Simulation summary

We ran LDA on O3-type sodium chromium disulfide and found that its highest spin magnetic moment among all atomic sites is 3.219 Bohr magnetons. When it is measured, the ordered moment is 3 μB (O3-type layered, rhombohedral, for Cr, quoted experimental value).
We ran PBEsol on La replacing Zr (site 1 of 2) in ordered Hf₀.₂₅Zr₀.₇₅O₂ in P4̄m2, No. 115 (8.33% La) and found that its highest spin magnetic moment among all atomic sites is 0.067 Bohr magnetons.
When MnCr2O4 in I41md is calculated with PBEsol, the highest spin magnetic moment among all atomic sites is 4.199 Bohr magnetons.
When N replacing O (5-fold site) in sodium orthoantimonate in P2/c, No. 13 (6.25% N) is calculated with r2SCAN (remark: doubtful), the highest spin magnetic moment among all atomic sites is 0.595 Bohr magnetons.